Calculated properties

Within PBE0@PBE, a two-dimensional structure of GaInS<sub>2</sub> in P-3m1 (number of layers: 2) is found to have a calculated band gap of 3.06 eV.
PdWSi in Fmm2 was studied in PET-MAD-S 1.6 (machine-learned potential), where its volume equals 14.2 Å³/atom.
As measured, CdSe (P63mc) has a volume of 28.05 Å³/atom (diffraction). sphalerite-type CdSe was studied in PET-MAD-S 1.6 (machine-learned potential), where its volume equals 28.9 Å³/atom.
In experiments on undoped MoNa2O4 (Fd-3m), the optical gap is 4.57 eV (absorption edge from [F(R)hv]^2 plot, UV-Vis diffuse reflectance). Within DFT (r2SCAN), a vanadium substitutional on Mo in MoNa<sub>2</sub>O<sub>4</sub> in I4<sub>1</sub>/amd (1 out of 4) is found to have a calculated widest gap near the Fermi level of 3.972 eV and a calculated gap between filled and empty levels of 0.124 eV.